Computed values

With DFT-PBEsol, we obtain for perovskite-type Rh3ScB a ΔEf of -0.74 eV per atom.
With vdW-DF-cx, we obtain for MgGe2HfO5 (P3m1) (remark: doubtful: it includes the strain energy of another functional's geometry) a ΔEf of -2.09 eV per atom.
Calculations on HgPb3S2Se2 (Cm) with DFT-PBEsol (remark: doubtful: it includes the strain energy of another functional's geometry) yield a ΔEf of -0.32 eV per atom.
With PET-OMAD-S (machine-learned potential), we obtain for Cu2PbP2Cl2 (Fmm2) (remark: doubtful: it includes the strain energy of another functional's geometry) a ΔEf of -0.23 eV per atom.
With DFT-PBEsol, we obtain for Ta3Sn (P63/mmc) a ΔEf of 0.02 eV per atom.
With SCAN, we obtain for Cu2Co (Fm-3m) a ΔEf of 0.53 eV per atom.
With DFT-PBE, we obtain for TlAuK2I6 (P4/mmm) a ΔEf of -0.79 eV per atom.
Calculations on chromium aluminum carbide MAX phase (P6_3/mmc) with DFT (LDA) (remark: doubtful: it includes the strain energy of another functional's geometry) yield a ΔEf of -0.22 eV per atom.
With DFT-PBE, we obtain for Al2NiRh (P4/mmm) a ΔEf of -0.85 eV per atom.
Calculations on chromium vanadate (Pmn2_1) with AM05 (remark: doubtful: it includes the strain energy of another functional's geometry) yield a ΔEf of -2.14 eV per atom.
With DFT-PBEsol, we obtain for SnAl3 (I4/mmm) a ΔEf of 0.13 eV per atom.
Calculations on Hf4TaC5 (R-3m) with PET-OMAD-S (machine-learned potential) yield a ΔEf of -0.98 eV per atom.
With DFT (r2SCAN), we obtain for tantalum pentoxide (Pmmn) a ΔEf of -3.07 eV per atom. As measured, Ta2O5 (β) has a formation enthalpy of -489 kcal/mol, or -3.029 eV/atom (powder, 298.15 K, combustion bomb calorimetry).
Calculations on Ni5BaAs3 (Cmcm) with DFT-PBE yield a ΔEf of -0.51 eV per atom.
With DFT-PBE, we obtain for NiPtIr2Si4 (Pm) a ΔEf of -0.67 eV per atom.
With DFT (r2SCAN), we obtain for ZrAl2SrO6 (P4/mmm) a ΔEf of -3.28 eV per atom.
Calculations on titanium orthosilicate (P-6m2) with DFT (r2SCAN) yield a ΔEf of -3.13 eV per atom.
Calculations on RhMo (R-3m) with DFT (r2SCAN) (remark: doubtful: it includes the strain energy of another functional's geometry) yield a ΔEf of -0.01 eV per atom.
With DFT-PBE, we obtain for MoVSSe3 (P3m1) (remark: doubtful: it includes the strain energy of another functional's geometry) a ΔEf of -0.75 eV per atom.
Calculations on Ti4ZrN5 (I4/mmm) with PET-OMat-S (machine-learned potential) yield a ΔEf of -1.75 eV per atom.
With DFT-PBE, we obtain for HfTiO4 (R-3m) a ΔEf of -3.26 eV per atom. Experimentally, HfTiO4 (orthorhombic alpha-PbO2 type, disordered, Pbcn) has a formation enthalpy of -2034 kJ/mol (powder, 298 K, oxide-melt solution calorimetry with tabulated oxide enthalpies).
Calculations on MoReO6 (P4/mnc) with r²SCAN+rVV10 (remark: doubtful: the cells may differ in a second way, such as a distortion that only some of them made, so their differences needn't come from the stated change) yield a ΔEf of -1.90 eV per atom.
Calculations on GeSi5N8 (Pm) with DFT (LDA) yield a ΔEf of -1.29 eV per atom.
With revPBE, we obtain for W2Ti (Fmmm) (remark: doubtful: it includes the strain energy of another functional's geometry) a ΔEf of 0.01 eV per atom.